| Crystal | Symmetry | Case | experimental value | Theory | Remark | Result |
|---|---|---|---|---|---|---|
| zincblende gallium phosphide | - | - | highest zone-centre phonon = 367 cm⁻¹ (zinc blende, Raman spectroscopy) | HSE06 | - | maximum phonon frequency ω_max at Γ (HSE06, no NAC) 362 cm-1; IR intensity of the strongest mode (HSE06) 662 km/mol per formula unit; HSE06 total integrated infrared absorption intensity per unit volume 16.22 km/mol per Å³; relative contribution of the most intense peak to the total infrared intensity at the HSE06 level 100 %; wavenumber of the most intense infrared band calculated with HSE06 362 cm-1 |
| HgSe | Pnma | - | HgSe (F-43m): highest zone-centre phonon = 132 cm⁻¹ (far-infrared reflectivity) | HSE06+D3 | - | maximum phonon frequency ω_max at Γ (HSE06, no NAC) 232 cm-1 |
| RuAl2 | I4/mmm | - | - | HSE06 | - | maximum phonon frequency ω_max at Γ (HSE06, no NAC) 465 cm-1; IR intensity of the strongest mode (HSE06) 2136 km/mol per formula unit; HSE06 total integrated infrared absorption intensity per unit volume 70.49 km/mol per Å³; relative contribution of the most intense peak to the total infrared intensity at the HSE06 level 74 %; wavenumber of the most intense infrared band calculated with HSE06 265 cm-1 |
| potassium trifluoroargentate(II) | Pnma, #62 | - | highest zone-centre phonon = 464 cm⁻¹ (powder, 123 K, Raman) | HSE06 | - | maximum phonon frequency ω_max at Γ (HSE06, no NAC) 446 cm-1 |
| NiAs2O6 | P-31m | - | - | HSE06 | - | maximum phonon frequency ω_max at Γ (HSE06, no NAC) 769 cm-1; IR intensity of the strongest mode (HSE06) 2809 km/mol per formula unit; HSE06 total integrated infrared absorption intensity per unit volume 69.88 km/mol per Å³; relative contribution of the most intense peak to the total infrared intensity at the HSE06 level 46 %; wavenumber of the most intense infrared band calculated with HSE06 574 cm-1 |
| SiAsS | P-1, #2 | - | - | HSE06+D3 | - | maximum phonon frequency ω_max at Γ (HSE06, no NAC) 563 cm-1; dS/dΩ of the strongest Raman line within 150–450 cm⁻¹ (HSE06) 1790.3 10⁻⁹ per cm and steradian; fraction of the full spectrum's integrated Raman intensity due to the strongest line from 150 to 450 cm⁻¹, calculated with HSE06 22 %; HSE06 Raman efficiency summed over all non-longitudinal modes between 150 and 450 cm⁻¹ 6779.1 10⁻⁹ per cm and steradian |
| Ni6PtO8 | Fm-3m, #225 | - | - | HSE06 | - | maximum phonon frequency ω_max at Γ (HSE06, no NAC) 635 cm-1; IR intensity of the strongest mode (HSE06) 4852 km/mol per formula unit; HSE06 total integrated infrared absorption intensity per unit volume 51.03 km/mol per Å³; relative contribution of the most intense peak to the total infrared intensity at the HSE06 level 64 %; wavenumber of the most intense infrared band calculated with HSE06 380 cm-1 |
| Na3BSe3 | C2/c | - | - | HSE06 | - | maximum phonon frequency ω_max at Γ (HSE06, no NAC) 712 cm-1; IR intensity of the strongest mode (HSE06) 567 km/mol per formula unit; HSE06 total integrated infrared absorption intensity per unit volume 10.73 km/mol per Å³; relative contribution of the most intense peak to the total infrared intensity at the HSE06 level 31 % |
| CaTi2O2N2 | R-3m, #166 | - | - | HSE06 | - | maximum phonon frequency ω_max at Γ (HSE06, no NAC) 865 cm-1; IR intensity of the strongest mode (HSE06) 5901 km/mol per formula unit; HSE06 total integrated infrared absorption intensity per unit volume 134.47 km/mol per Å³; relative contribution of the most intense peak to the total infrared intensity at the HSE06 level 51 %; wavenumber of the most intense infrared band calculated with HSE06 526 cm-1 |
| sodium hydride | P6_3/mmc, #194 | - | NaH (Fm-3m): highest zone-centre phonon = 500.3 cm⁻¹ (powder, zone-centre TO phonon) | HSE06 | - | maximum phonon frequency ω_max at Γ (HSE06, no NAC) 919 cm-1; IR intensity of the strongest mode (HSE06) 1870 km/mol per formula unit; HSE06 total integrated infrared absorption intensity per unit volume 101.24 km/mol per Å³; relative contribution of the most intense peak to the total infrared intensity at the HSE06 level 66 %; wavenumber of the most intense infrared band calculated with HSE06 499 cm-1 |
| NaGeN | R3m, #160 | - | - | HSE06+D3 | - | maximum phonon frequency ω_max at Γ (HSE06, no NAC) 610 cm-1; relative contribution of the most intense peak to the total infrared intensity at the HSE06 level 80 %; IR intensity of the strongest mode (HSE06) 1616 km/mol per formula unit; HSE06 total integrated infrared absorption intensity per unit volume 49.75 km/mol per Å³; wavenumber of the most intense infrared band calculated with HSE06 498 cm-1 |
| Cu3ScGa2O6 | P6_3/mcm, #193 | - | - | HSE06 | - | maximum phonon frequency ω_max at Γ (HSE06, no NAC) 761 cm-1; IR intensity of the strongest mode (HSE06) 4748 km/mol per formula unit; HSE06 total integrated infrared absorption intensity per unit volume 51.52 km/mol per Å³; relative contribution of the most intense peak to the total infrared intensity at the HSE06 level 66 %; wavenumber of the most intense infrared band calculated with HSE06 363 cm-1 |
| InAsS | Pnma | - | - | HSE06+D3 | relaxed again to a volume 8% smaller than its try's | maximum phonon frequency ω_max at Γ (HSE06, no NAC) 315 cm-1; relative contribution of the most intense peak to the total infrared intensity at the HSE06 level 35 %; IR intensity of the strongest mode (HSE06) 344 km/mol per formula unit; HSE06 total integrated infrared absorption intensity per unit volume 14.48 km/mol per Å³ |
| NaGe2Br5 | C2 | window: 150 450 | - | HSE06 | relaxed again to a c axis 9% longer than its try's | maximum phonon frequency ω_max at Γ (HSE06, no NAC) 200 cm-1 |
| K5Ni2O4F | P4/ncc, #130 | - | - | HSE06 | - | maximum phonon frequency ω_max at Γ (HSE06, no NAC) 898 cm-1; HSE06 Raman efficiency of the most intense line above 50 cm⁻¹ 56.6 10⁻⁹ per cm and steradian; HSE06-calculated total Raman efficiency S_tot for shifts above 50 cm⁻¹ without LO lines 213.2 10⁻⁹ per cm and steradian; area of the most intense Raman band as a percentage of the total spectral area (HSE06) 27 %; HSE06 Raman shift of the most intense line 745 cm-1 |
| Zn2MnO3 | Cmc2_1, #36 | - | - | HSE06+D3 | - | maximum phonon frequency ω_max at Γ (HSE06, no NAC) 553 cm-1; relative contribution of the most intense peak to the total infrared intensity at the HSE06 level 34 %; IR intensity of the strongest mode (HSE06) 1027 km/mol per formula unit; HSE06 total integrated infrared absorption intensity per unit volume 41.42 km/mol per Å³ |
| astatine monobromide | Pnma, #62 | - | - | HSE06+D3 | - | maximum phonon frequency ω_max at Γ (HSE06, no NAC) 196 cm-1; relative contribution of the most intense peak to the total infrared intensity at the HSE06 level 40 %; IR intensity of the strongest mode (HSE06) 81 km/mol per formula unit; HSE06 total integrated infrared absorption intensity per unit volume 2.84 km/mol per Å³; wavenumber of the most intense infrared band calculated with HSE06 188 cm-1 |
| SrZnBiH | P3m1 | - | - | HSE06 | - | maximum phonon frequency ω_max at Γ (HSE06, no NAC) 1256 cm-1; IR intensity of the strongest mode (HSE06) 3977 km/mol per formula unit; HSE06 total integrated infrared absorption intensity per unit volume 78.56 km/mol per Å³; relative contribution of the most intense peak to the total infrared intensity at the HSE06 level 56 %; wavenumber of the most intense infrared band calculated with HSE06 646 cm-1 |
| InSbSeS2 | Pnma, #62 | - | - | HSE06+D3 | - | maximum phonon frequency ω_max at Γ (HSE06, no NAC) 337 cm-1; HSE06 Raman efficiency of the most intense line above 50 cm⁻¹ 10019.1 10⁻⁹ per cm and steradian; area of the most intense Raman band as a percentage of the total spectral area (HSE06) 29 %; HSE06-calculated total Raman efficiency S_tot for shifts above 50 cm⁻¹ without LO lines 34304.0 10⁻⁹ per cm and steradian; HSE06 Raman shift of the most intense line 292 cm-1 |